Simulation summary

TiSiO$_4$ [No. 65], +2% uniaxial strain along [001] | DFT-PBE (remark: doubtful) | mean electronic dielectric constant ε$_∞$: 5.769
KH [Fm-3m] | DFT-r2SCAN | mean electronic dielectric constant ε$_∞$: 2.573 | polarization-averaged long-wavelength refractive index: 1.604 | Δn (n$_e$ − n$_o$): 0.000 [experimental value: refractive index = 1.453 (cubic, at 589 nm)]
B$_4$As$_3$Sb [No. 8], -3% biaxial strain in the (001) plane | DFT-PBEsol (remark: doubtful) | mean electronic dielectric constant ε$_∞$: 10.26 | polarization-averaged long-wavelength refractive index: 3.203
thenardite-type Ag$_2$SO$_4$ | DFT-PBEsol | mean electronic dielectric constant ε$_∞$: 3.793 | polarization-averaged long-wavelength refractive index: 1.948 [experimental value: refractive index = 1.758]
orthorhombic perovskite BaTiO$_3$, +1.5% uniaxial strain along [001] | DFT-PBE | mean electronic dielectric constant ε$_∞$: 5.755 | polarization-averaged long-wavelength refractive index: 2.399 [experimental value: unstrained BaTiO3 (orthorhombic, Amm2): refractive index = 2.395 (at 589 nm, least principal value); unstrained BaTiO3 (tetragonal perovskite, P4mm): electronic permittivity = 5.3 (single crystal, ellipsometry)]
Sb$_2$S$_3$ [No. 12], -3% biaxial strain in the (001) plane | PBE+D3(BJ) (remark: doubtful) | mean electronic dielectric constant ε$_∞$: 13.39 | polarization-averaged long-wavelength refractive index: 3.659 [experimental value: unstrained Sb2S3 (Pnma): electronic permittivity = 9.5 (along c, 320 K, infrared reflectance); unstrained Sb2S3 (amorphous): refractive index = 2.943 (at 800 nm, ellipsometry)]
copper gallium aluminum oxide (Cu$_2$GaAlO$_4$) [No. 10], on the lattice of Cu2InAlO4 | DFT-PBEsol (remark: doubtful) | mean electronic dielectric constant ε$_∞$: 5.562 | polarization-averaged long-wavelength refractive index: 2.358
tetragonal BiOBr [P4/nmm] | DFT (LDA) | mean electronic dielectric constant ε$_∞$: 6.985 | polarization-averaged long-wavelength refractive index: 2.643 | Δn (n$_e$ − n$_o$): -0.388 [experimental value: BiOBr (layered BiOBr, P4/nmm): refractive index = 2.2 (nanostructure, at 1550 nm, in the basal plane, spectral ellipsometry)]
RbYOSe [No. 25] | DFT-PBEsol (remark: doubtful) | mean electronic dielectric constant ε$_∞$: 3.960
magnesium zinc sulfide (MgZnS$_2$) [No. 115] | DFT-r2SCAN | mean electronic dielectric constant ε$_∞$: 4.538 | polarization-averaged long-wavelength refractive index: 2.130 | Δn (n$_e$ − n$_o$): -0.031
H4NF [P63mc], +1% biaxial strain in the (0001) plane | DFT-PBEsol | mean electronic dielectric constant ε$_∞$: 1.827 | polarization-averaged long-wavelength refractive index: 1.352 | Δn (n$_e$ − n$_o$): 0.000 [experimental value: unstrained H4NF (solid, P63mc): refractive index = 1.312 (extrapolated to infinite wavelength)]
magnesium oxide (MgO), -1.6% biaxial strain in the (001) plane | DFT-PBEsol | mean electronic dielectric constant ε$_∞$: 3.246 | polarization-averaged long-wavelength refractive index: 1.802 | Δn (n$_e$ − n$_o$): 0.018 [experimental value: unstrained MgO (Fm-3m): electronic permittivity = 3 (square of refractive index), refractive index = 1.71 (at 2000 nm)]
mercury zinc sulfide (HgZn$_3$S$_4$) [No. 156] | DFT-PBE (remark: doubtful) | mean electronic dielectric constant ε$_∞$: 6.873 | polarization-averaged long-wavelength refractive index: 2.622
TiSiC$_2$ [No. 186], +1.6% biaxial strain in the (11-20) plane, other dimensions held | DFT-PBE (remark: doubtful) | mean electronic dielectric constant ε$_∞$: 12.85 | polarization-averaged long-wavelength refractive index: 3.585
rock-salt CsCl [Fm-3m] | DFT (LDA) | mean electronic dielectric constant ε$_∞$: 2.638 | polarization-averaged long-wavelength refractive index: 1.624 | Δn (n$_e$ − n$_o$): 0.000 [experimental value: refractive index = 1.534 (B1, at 589 nm, high-temperature form); CsCl (Pm-3m): electronic permittivity = 2.62 (optical frequencies)]
AlN [P63/mmc], started as NiAs type | PBE+D3(BJ) | mean electronic dielectric constant ε$_∞$: 5.279 [experimental value: AlN (P63mc): electronic permittivity = 4.6]
cubic perovskite SrZrO$_3$ | DFT-PBEsol | mean electronic dielectric constant ε$_∞$: 4.642 | polarization-averaged long-wavelength refractive index: 2.155 | Δn (n$_e$ − n$_o$): 0.000
vacancy-ordered double perovskite Cs$_2$PdCl$_6$ [No. 225] | DFT (LDA) | mean electronic dielectric constant ε$_∞$: 3.234 | polarization-averaged long-wavelength refractive index: 1.798 | Δn (n$_e$ − n$_o$): 0.000
calcium mercury zinc sulfide (CaHgZn$_2$S$_4$) [No. 156] | DFT-PBE (remark: doubtful) | mean electronic dielectric constant ε$_∞$: 6.115 | polarization-averaged long-wavelength refractive index: 2.473
thallium fluoride (TlF) [No. 221] | DFT-PBEsol | mean electronic dielectric constant ε$_∞$: 5.942 | polarization-averaged long-wavelength refractive index: 2.438 | Δn (n$_e$ − n$_o$): 0.000 [experimental value: TlF (Pbcm): refractive index = 2.055 (at 589 nm)]
rorisite (CaFCl) [No. 129], at 2.5 GPa | DFT (LDA) | mean electronic dielectric constant ε$_∞$: 3.232 | polarization-averaged long-wavelength refractive index: 1.798 | Δn (n$_e$ − n$_o$): -0.033 [experimental value: CaFCl (P4/nmm) at ambient pressure: refractive index = 1.635 (at 589 nm, along c)]
wurtzite CuI, -0.8% uniaxial strain along [0001] | DFT-PBE (remark: doubtful) | mean electronic dielectric constant ε$_∞$: 6.186 | polarization-averaged long-wavelength refractive index: 2.487 [experimental value: unstrained CuI (phase not stated): refractive index = 2.346 (at 589 nm, cubic form); unstrained CuI (zincblende, F-43m): electronic permittivity = 5.5]
zinc telluride (ZnTe), +1.6% biaxial strain in the (001) plane, other dimensions held | DFT-PBEsol (remark: doubtful) | mean electronic dielectric constant ε$_∞$: 9.276 | polarization-averaged long-wavelength refractive index: 3.046 [experimental value: unstrained ZnTe (cubic, F-43m): electronic permittivity = 7.3 (300 K); unstrained ZnTe (zincblende, F-43m): refractive index = 2.8 (at 1030 nm)]
fluorite CaF$_2$, +3% uniaxial strain along [001], other dimensions held | PBE+D2 | mean electronic dielectric constant ε$_∞$: 2.266 [experimental value: unstrained CaF2 (Fm-3m): electronic permittivity = 2.04]
gallium aluminum arsenide (GaAlAs$_2$) [No. 115], -4.5% biaxial strain in the (001) plane | DFT-PBEsol (remark: doubtful) | mean electronic dielectric constant ε$_∞$: 11.47
calcium zinc oxide (CaZnO$_2$) [No. 156] | DFT-PBE | mean electronic dielectric constant ε$_∞$: 4.069 | polarization-averaged long-wavelength refractive index: 2.017
MgSc$_2$GeO$_6$ [No. 14], at 10 GPa | r2SCAN+D3(BJ) | mean electronic dielectric constant ε$_∞$: 4.216 | polarization-averaged long-wavelength refractive index: 2.053
tetragonal perovskite PbTiO$_3$ | PBE+U | mean electronic dielectric constant ε$_∞$: 6.692 | polarization-averaged long-wavelength refractive index: 2.587 | Δn (n$_e$ − n$_o$): -0.049 [experimental value: electronic permittivity = 7 (300 K), refractive index = 2.75 (tetragonal, at 589 nm)]
zinc-blende GaP [F-43m], +1.2% biaxial strain in the (001) plane | DFT-PBE | mean electronic dielectric constant ε$_∞$: 10.80 | polarization-averaged long-wavelength refractive index: 3.287 [experimental value: unstrained GaP (sphalerite, F-43m): refractive index = 3.37; unstrained GaP (zincblende, F-43m): electronic permittivity = 9.07 (300 K)]
cubic Cs3Sb [Fm-3m], +2.4% uniaxial strain along [110] | DFT-PBEsol (remark: doubtful) | mean electronic dielectric constant ε$_∞$: 8.138 | polarization-averaged long-wavelength refractive index: 2.853 [experimental value: unstrained Cs3Sb (phase not stated): refractive index = 0.378 (at 206 nm)]
Sc$_2$Cl$_3$Br$_3$ [No. 146] | r2SCAN+D3(BJ) | mean electronic dielectric constant ε$_∞$: 3.568 | polarization-averaged long-wavelength refractive index: 1.889 | Δn (n$_e$ − n$_o$): -0.169
sodium platinum sulfide (NaPt$_2$S$_3$) [No. 166] | DFT-PBEsol (remark: doubtful) | mean electronic dielectric constant ε$_∞$: 9.789 | polarization-averaged long-wavelength refractive index: 3.129